Simulation summary

[LDA (VWN)] SnSeTe (space group #156): mean density of states in a window of roughly ±0.2 eV centred on EF = 0.527 states/eV per atom, Fermi-surface average of vF = 7.185 10⁵ m/s
[DFT (r2SCAN)] face-centered cubic Pb: mean density of states in a window of roughly ±0.2 eV centred on EF = 0.488 states/eV per atom, Fermi-surface average of vF = 14.47 10⁵ m/s
[DFT-PBEsol] WMoRu6 (space group P-6m2), on the lattice of WMoCo6: mean density of states in a window of roughly ±0.2 eV centred on EF = 0.737 states/eV per atom
[DFT-PBE] CoGe2TeO6 (space group #225): mean density of states in a window of roughly ±0.2 eV centred on EF = 0.645 states/eV per atom, spin polarization around the Fermi energy = -98.15 %, maximum atom-resolved spin moment = 2.436 μ_B
[SCAN] AuCu3-type YIn3 (space group #221): mean density of states in a window of roughly ±0.2 eV centred on EF = 0.438 states/eV per atom
[DFT-PBEsol] In2BAlAs4 (space group #156): mean density of states in a window of roughly ±0.2 eV centred on EF = 0.071 states/eV per atom
[DFT-PBEsol] Au7Cu (space group C2/m), +3% biaxial strain in the (100) plane, other dimensions held (remark: doubtful: the k-mesh, or the interpolation on it, may be too coarse): mean density of states in a window of roughly ±0.2 eV centred on EF = 0.272 states/eV per atom
[DFT (LDA)] NiAs-type CrSb, uniaxial [11-20] strain of +2%, laterally clamped: mean density of states in a window of roughly ±0.2 eV centred on EF = 0.582 states/eV per atom, Fermi-surface average of vF = 4.524 10⁵ m/s, spin polarization around the Fermi energy = 31.79 %, maximum atom-resolved spin moment = 3.038 μ_B [measured: CrSb (P63/mmc): ordered moment 3.2 μB (for Cr, give or take 0.4, at 25 K, by polarised neutron diffraction, on a single crystal)]